Simulation summary

SOGGA run on Mo2B3 (Cmcm, No. 63) finished: volume = 9.2 Å³/atom
HSE12 run on Ag2CuNiIn4 (P-6m2, No. 187), 2 + 2 superlattice finished: calculated bandgap = 0.00 eV
MS-B86bl run on TiRu3Al2 (Cmmm, No. 65) finished: density of states N(E) averaged over approximately E_F ± 0.4 eV = 0.680 states/eV per atom
DFT-HSE06 run on ordered Hf0.5Ti0.5W2N (P4mm, No. 99), 1 + 1 superlattice finished: calculated bandgap = 0.00 eV
DFT-r2SCAN run on Rh5Pb (Cmmm) finished: heat of formation = 0.06 eV/atom
TPSS run on elemental silicon (P4_32_12, No. 96) finished: calculated bandgap = 1.20 eV; vs measured: Si (diamond structure, Fd-3m): band gap 1.1 eV (0 K)
HSE06+D3(BJ) run on ZrTaSeTe3 (P3m1) finished: calculated bandgap = 0.00 eV
DFT-r2SCAN run on orthorhombic VIr finished: volume = 13.6 Å³/atom; vs measured: volume 13.67 Å³/atom (diffraction)